Calculated properties

formula, symmetry, system, measured, method, remark, result
C6H16O14, P-1, -, -, rVV10, -, computed smallest direct gap 5.059 eV
hexagonal lithium peroxide, P6_3/mmc, "-4.5% equibiaxial strain in (10-10), other strain components zero", "unstrained LiO (P63/mmc): optical gap = 3.0 eV (powder, 295 K, UV/Vis diffuse reflectance)", HSE, -, "computed smallest direct gap 4.910 eV; hole mass (harmonic mean over directions) 1.874 m_e; energy relative to the unstrained cell 24.17 meV/atom; mean in-plane stress, positive in tension -11.33 GPa"
Pb3Cd2S5, I4/mmm, "+1.5% biaxial strain in the (100) plane, other dimensions held", -, r²SCAN, -, computed smallest direct gap 1.075 eV
Cu2PbSnSeTe3, Ama2, -, -, TASK, -, computed smallest direct gap 0.858 eV
CsIF6 (cesium hexafluoroiodate(V)), R-3m, -, -, SCAN0, -, computed smallest direct gap 6.276 eV; median energy of the optical transitions 10.71 eV
GeSi5, P-3m1, uniaxial strain ∥ [0001]: +1%, -, HSE06@PBE, -, computed smallest direct gap 1.788 eV
BaSrCl4, P4/mmm, "+2.4% biaxial strain in the (110) plane, other dimensions held", -, r²SCAN, -, computed smallest direct gap 5.594 eV
Mo2SSe3, P3m1, (0001)-plane biaxial strain: +1.5%, -, HSE06@PBE, -, computed smallest direct gap 1.395 eV
CaSn2ZnO4, Imm2, -, -, HSE06+D3, -, computed smallest direct gap 2.544 eV
Mg3TeSe2, Immm, -, -, MS0, -, computed smallest direct gap 1.300 eV
Rb2Pt4SeS5, Cm, -, -, GW (G₀W₀@HSE06), -, computed smallest direct gap 2.512 eV
SiSn, Pnnm, -, -, r2SCANh, -, computed smallest direct gap 1.304 eV
brannerite-type ZnV2O6, C2/m, -, "smallest direct gap = 2.6 eV (powder, diffuse reflectance)", HSE, -, computed smallest direct gap 3.680 eV; hole mass (harmonic mean over directions) 1.208 m_e
C10H14O4Pt, P-1, under 4 GPa, -, DD-RSH-CAM, -, computed smallest direct gap 5.071 eV
CaPbTi2O6, P4mm, -, -, r2SCAN0, -, computed smallest direct gap 5.489 eV
AuCl3 (gold trichloride), P2_1/c, uniaxial strain ∥ [100]: -1.5%, -, HSEsol, -, computed smallest direct gap 2.636 eV
Zn2Sb2O7, C2/m, "[001] axis strained by +2.4%, remaining dimensions unchanged", -, HSE, -, "computed smallest direct gap 3.455 eV; energy relative to the unstrained cell 1.866 meV/atom; uniaxial stress, positive in tension 1.978 GPa"
Sr4SeTe3, Cmmm, +2.4% uniaxial strain along [100], -, HSE, -, "computed smallest direct gap 2.416 eV; hole mass (harmonic mean over directions) 0.395 m_e; energy relative to the unstrained cell 3.048 meV/atom; uniaxial stress, positive in tension 1.179 GPa"
Mg3BeN2O, P4/mmm, -, -, GGA-PBEsol, -, computed smallest direct gap 1.401 eV
C9H8ClNO3, P-1, under 3 GPa, -, HSE06+D3, -, computed smallest direct gap 4.179 eV
SrLu2HfO6, R-3, "+2% equibiaxial strain in (0001), other strain components zero", -, r²SCAN, -, computed smallest direct gap 4.286 eV
Li2CdSTe, P3m1, "+4.5% equibiaxial strain in (0001), other strain components zero", -, HSE, -, "computed smallest direct gap 2.313 eV; hole mass (harmonic mean over directions) 0.365 m_e; energy relative to the unstrained cell 20.75 meV/atom; mean in-plane stress, positive in tension 3.060 GPa"
Ag4In4Se5S3, P1, (001)-plane biaxial strain: +1%, -, GGA-PBEsol, doubtful: the gap is so narrow that the bands may be crossed or inverted, computed smallest direct gap 0.132 eV
PbMgSe2, Pmmn, under +4.5% shear between [010] and [100], -, DFT-LDA, -, computed smallest direct gap 1.194 eV